{"compound": "RuCoNi", "space_group": "C2/m", "method": "r²SCAN", "volume [Å3/atom]": 11.8}
{"compound": "orthorhombic AuAg3In3Ga", "space_group": "Amm2, no. 38", "system": "-1% biaxial strain in the (010) plane", "method": "GGA-PBE", "volume [Å3/atom]": 20.4}
{"compound": "monoclinic W2MoGeSi5", "space_group": "Cm, no. 8", "system": "+1.5% biaxial strain in the (001) plane", "method": "PET-OMAD-S (machine-learned potential)", "volume [Å3/atom]": 13.9}
{"compound": "rhombohedral RuCu", "space_group": "R-3m, no. 166", "method": "GGA-PBEsol", "volume [Å3/atom]": 12.6}
{"compound": "β-titanium", "method": "GGA-PBE", "volume [Å3/atom]": 17.2, "measured": "volume 17.68 Å³/atom (298 K, diffraction)"}
{"compound": "trigonal ordered InSe0.5S0.5", "space_group": "P-3m1, no. 164", "method": "DFT-LDA", "volume [Å3/atom]": 26.8}
{"compound": "orthorhombic ordered Mg0.8Cd0.2O", "space_group": "Immm, no. 71", "method": "PBE+D3", "volume [Å3/atom]": 10.3}
{"compound": "W6PtPd", "space_group": "P4/mmm", "method": "GGA-PBE", "volume [Å3/atom]": 15.8}
{"compound": "orthorhombic bismuth phosphate (BiPO4)", "space_group": "Cmcm, no. 63", "method": "PBE+D3", "volume [Å3/atom]": 13.6, "measured": "BiPO4 (P21/m): volume 13.44 Å³/atom (diffraction)"}
{"compound": "Sc3InN4", "space_group": "P21/m", "system": "+0.75% uniaxial strain along [100]", "method": "GGA-PBE", "volume [Å3/atom]": 11.9}
{"compound": "orthorhombic Sr3ZrSn2O9", "space_group": "Cmmm, no. 65", "method": "MACE-MPA-0 (machine-learned potential)", "volume [Å3/atom]": 14.2}
{"compound": "orthorhombic RuTiS4", "space_group": "Cmmm, no. 65", "system": "at 2.5 GPa", "method": "GGA-PBEsol", "volume [Å3/atom]": 17.6}
{"compound": "monoclinic SnCdZn2O4", "space_group": "Pm, no. 6", "method": "optB88-vdW", "volume [Å3/atom]": 13.9}
{"compound": "cubic Zn4SnSiO8", "space_group": "F-43m, no. 216", "method": "PBE+D3", "volume [Å3/atom]": 11.0}
{"compound": "trigonal In4Ga4SSe7", "space_group": "P3m1, no. 156", "method": "r2SCAN+D3(BJ)", "volume [Å3/atom]": 26.6}
{"compound": "trigonal Mg6S5Te", "space_group": "P3m1, no. 156", "method": "GGA-PBEsol", "volume [Å3/atom]": 24.1}
{"compound": "tetragonal K2Zn6O7", "space_group": "P4_2/mnm, no. 136", "system": "-1.5% biaxial strain in the (100) plane", "method": "r²SCAN", "volume [Å3/atom]": 12.9, "measured": "unstrained K2Zn6O7 (P42nm): volume 13.20 Å³/atom (diffraction)"}
{"compound": "wurtzite lithium iodide", "method": "r2SCAN+D3(BJ)", "volume [Å3/atom]": 32.0, "measured": "LiI (Fm-3m): volume 27.00 Å³/atom (diffraction)"}
{"compound": "orthorhombic W2MoN3", "space_group": "Imm2, no. 44", "system": "-1.2% biaxial strain in the (001) plane", "method": "SevenNet-0 (machine-learned potential)", "volume [Å3/atom]": 10.3}
{"compound": "tetragonal LaYAl2O6", "space_group": "P4/mmm, no. 123", "method": "SevenNet-l3i5+D3(BJ) (machine-learned potential)", "volume [Å3/atom]": 10.5}
{"compound": "tetragonal CdNiF4", "space_group": "I4/mcm, no. 140", "method": "PBE+U", "volume [Å3/atom]": 12.7}
{"compound": "cubic manganese ditelluride (MnTe2)", "space_group": "Pa-3, no. 205", "method": "DFT-LDA", "volume [Å3/atom]": 20.3}
{"compound": "tetragonal Mg2ZnO3", "space_group": "I4/mmm, no. 139", "method": "optB88-vdW", "volume [Å3/atom]": 9.8}
{"compound": "cotunnite (lead chloride)", "space_group": "Pnma, no. 62", "method": "GGA-PBEsol", "volume [Å3/atom]": 25.6, "measured": "volume 25.91 Å³/atom (diffraction)"}
{"compound": "monoclinic ScAl3O6", "space_group": "Cm, no. 8", "method": "MACE-MPA-0+D3(BJ) (machine-learned potential)", "volume [Å3/atom]": 10.1}
{"compound": "monoclinic ordered In0.25Ga0.75N", "space_group": "Pm, no. 6", "system": "+2% uniaxial strain along [010]", "method": "GFN1-xTB (tight binding)", "volume [Å3/atom]": 14.0}
{"compound": "Cs2InAlH6", "space_group": "Fm-3m", "method": "revPBE", "volume [Å3/atom]": 18.4}
{"compound": "orthorhombic Cd2Hg2Cl3I5", "space_group": "Pmm2, no. 25", "system": "+2% biaxial strain in the (001) plane", "method": "PBE+D3(BJ)", "volume [Å3/atom]": 35.3}
{"compound": "orthorhombic Ti3Zn", "space_group": "Pmm2, no. 25", "system": "+1.5% biaxial strain in the (001) plane", "method": "GGA-PBEsol", "volume [Å3/atom]": 16.1}
{"compound": "monoclinic AsB3O6", "space_group": "C2, no. 5", "system": "+1% uniaxial strain along [001]", "method": "GGA-PBEsol", "volume [Å3/atom]": 11.0}
{"compound": "YSc2Al2N5", "space_group": "R3m", "system": "at 1.5 GPa", "method": "CHGNet 0.3.0 (machine-learned potential)", "volume [Å3/atom]": 10.9}
{"compound": "Au3Zn", "space_group": "R-3m", "method": "GGA-PBEsol", "volume [Å3/atom]": 16.5, "measured": "Au3Zn (Cmce): volume 16.26 Å³/atom (diffraction)"}